PdPtFeMn (Pmmm)
functional: TPSS
remark: not the ground state
density of states N(E) averaged over approximately EF ± 0.2 eV: 1.029 states/eV per atom
average vF: 3.210 10⁵ m/s
degree of spin polarisation around EF: -51.48 %
maximum spin magnetic moment on a single atom: 3.603 Bohr magnetons

CoIrRuTa (Pmmm)
functional: DFT-PBE
density of states N(E) averaged over approximately EF ± 0.2 eV: 0.806 states/eV per atom
average vF: 4.034 10⁵ m/s

CoRu2Ni (P3m1)
functional: DFT-PBEsol
density of states N(E) averaged over approximately EF ± 0.2 eV: 1.207 states/eV per atom
average vF: 3.054 10⁵ m/s
degree of spin polarisation around EF: -19.40 %
maximum spin magnetic moment on a single atom: 1.415 Bohr magnetons

1T-RhTe2 (P-3m1)
functional: r2SCAN+rVV10
density of states N(E) averaged over approximately EF ± 0.2 eV: 0.520 states/eV per atom
average vF: 6.422 10⁵ m/s

SnTi2 (P6_3/mmc), (0001) biaxial strain, ε = -1%
functional: DFT-PBE
remark: doubtful
density of states N(E) averaged over approximately EF ± 0.2 eV: 0.587 states/eV per atom

hcp Co, at 5 GPa
functional: DFT (r2SCAN)
density of states N(E) averaged over approximately EF ± 0.2 eV: 0.708 states/eV per atom
degree of spin polarisation around EF: -68.49 %
maximum spin magnetic moment on a single atom: 1.869 Bohr magnetons
experimental value: Co (P63/mmc) at ambient pressure: ordered moment 1.71 μB (powder, for Co)

GaAuSe2 (P3m1), at 1 GPa
functional: DFT (LDA)
density of states N(E) averaged over approximately EF ± 0.2 eV: 0.291 states/eV per atom

NbTiN2 (C2/m), uniaxial [010] strain of -1.5%
functional: AM05
density of states N(E) averaged over approximately EF ± 0.2 eV: 0.419 states/eV per atom
E_strain: 2.761 meV per atom
uniaxial normal stress (compression negative): -5.684 GPa

infinite-layer FeCaO2 (P4/mmm)
functional: DFT-PBEsol
density of states N(E) averaged over approximately EF ± 0.2 eV: 0.444 states/eV per atom
average vF: 3.787 10⁵ m/s
degree of spin polarisation around EF: -57.53 %
maximum spin magnetic moment on a single atom: 2.494 Bohr magnetons

Pb2CdBa (Amm2)
functional: LAK
density of states N(E) averaged over approximately EF ± 0.2 eV: 0.381 states/eV per atom
average vF: 6.239 10⁵ m/s

In (Im-3m)
functional: DFT (r2SCAN)
density of states N(E) averaged over approximately EF ± 0.2 eV: 0.455 states/eV per atom
average vF: 15.49 10⁵ m/s
elastic tensor component C11: 35.79 GPa
elastic tensor component C12: 41.35 GPa
elastic tensor component C44: 6.47 GPa

CSi3 (P3m1)
functional: DFT (r2SCAN)
density of states N(E) averaged over approximately EF ± 0.2 eV: 0.170 states/eV per atom
average vF: 4.823 10⁵ m/s

Si4GeSn3 (Cm), -4.5% biaxial strain in the (001) plane, other dimensions held
functional: DFT (r2SCAN)
density of states N(E) averaged over approximately EF ± 0.2 eV: 0.155 states/eV per atom
E_strain: 56.17 meV per atom
average in-plane stress (tensile positive): -8.291 GPa

Zn2CuTe3 (P3m1), at 2 GPa
functional: PBE+D3+SOC
density of states N(E) averaged over approximately EF ± 0.2 eV: 0.373 states/eV per atom

ReMoS4 (P-6m2), at 2 GPa
functional: DFT-PBEsol
density of states N(E) averaged over approximately EF ± 0.2 eV: 0.509 states/eV per atom

TaTiBa2O6 (P4/mmm), (001) biaxial strain, ε = -3%
functional: DFT (r2SCAN)
density of states N(E) averaged over approximately EF ± 0.2 eV: 0.211 states/eV per atom

ordered Sn0.5Si1.5GeC (P3m1)
functional: DFT (LDA)
density of states N(E) averaged over approximately EF ± 0.2 eV: 0.186 states/eV per atom

AuTe2I (Pmma), (010) biaxial strain, ε = -3%
functional: PBE+D3(BJ)
remark: doubtful
density of states N(E) averaged over approximately EF ± 0.2 eV: 0.130 states/eV per atom

ordered Hf0.5Zr0.5 (P-6m2)
functional: DFT-PBEsol
density of states N(E) averaged over approximately EF ± 0.2 eV: 0.902 states/eV per atom
average vF: 3.056 10⁵ m/s

ordered CoGe0.4Si0.6 (P4/mmm), at 2 GPa
functional: DFT-PBEsol
density of states N(E) averaged over approximately EF ± 0.2 eV: 0.627 states/eV per atom
degree of spin polarisation around EF: -25.78 %
maximum spin magnetic moment on a single atom: 0.546 Bohr magnetons

TiMoS4 (Pm), on the lattice of WMoS4
functional: PBE+D3(BJ)
density of states N(E) averaged over approximately EF ± 0.2 eV: 0.553 states/eV per atom

hcp Ge (P63/mmc)
functional: PBE+rVV10L
density of states N(E) averaged over approximately EF ± 0.2 eV: 0.442 states/eV per atom

antiperovskite SnCo3C (Pm-3m), +2.4% biaxial strain in (001), no Poisson relaxation
functional: DFT (LDA)
density of states N(E) averaged over approximately EF ± 0.2 eV: 0.988 states/eV per atom
degree of spin polarisation around EF: -0.39 %
maximum spin magnetic moment on a single atom: 0.462 Bohr magnetons

Ge3Sn2C3 (P3m1)
functional: DFT (LDA)
density of states N(E) averaged over approximately EF ± 0.2 eV: 0.316 states/eV per atom